PBE+D3(BJ) gives TaNb2VO10 (Pm, monoclinic) (-0.75% uniaxial strain along [100]) a theoretical minimum direct energy gap of 2.100 eV.
HSE06@PBE predicts that Li2LuCl5 (I4/m) (on the lattice of Li2BiCl5) has a theoretical minimum direct energy gap of 6.544 eV.
As measured, BP (F-43m) has a smallest direct gap of 4.25 eV (film, photo- and electroreflectance). WC gives zinc-blende BP (+0.8% biaxial strain in the (001) plane) a theoretical minimum direct energy gap of 3.282 eV.
HSE06@PBE predicts that ordered Sn0.5Ge0.5O2 (Cmmm, orthorhombic) has a theoretical minimum direct energy gap of 2.761 eV.
HSE06@PBE predicts that YInGaN3 (C2/m, monoclinic) (at 3 GPa) has a theoretical minimum direct energy gap of 1.972 eV.
GW (G0W0 from PBE) gives MoSTe (R3m, rhombohedral) (-1.5% biaxial strain in the (0001) plane) a theoretical minimum direct energy gap of 1.500 eV.
PBE predicts that InGa2Al2As5 (Cm, monoclinic) (-2% biaxial strain in the (001) plane) has a theoretical minimum direct energy gap of 0.619 eV.
HSE06@PBE gives Ga5AlN6 (Cm, monoclinic) a theoretical minimum direct energy gap of 3.560 eV.
PBE predicts that ordered Ta0.5Nb0.5N (Imm2, orthorhombic) has a theoretical minimum direct energy gap of 0.664 eV.
Measurements on LaGaO3 (orthorhombic perovskite, Pnma) find a band gap of 4.4 eV. WC predicts that LaGaO3 (Pm-3m, cubic) has a theoretical minimum direct energy gap of 3.575 eV.
rev-vdW-DF2 gives Sn2OF2 (C2/m) (-0.5% biaxial strain in the (001) plane) a theoretical minimum direct energy gap of 2.530 eV.
LAK gives a nanosheet of SnZnSSe (+2% uniaxial strain in its plane, at right angles to a shortest lattice vector) a theoretical minimum direct energy gap of 1.170 eV.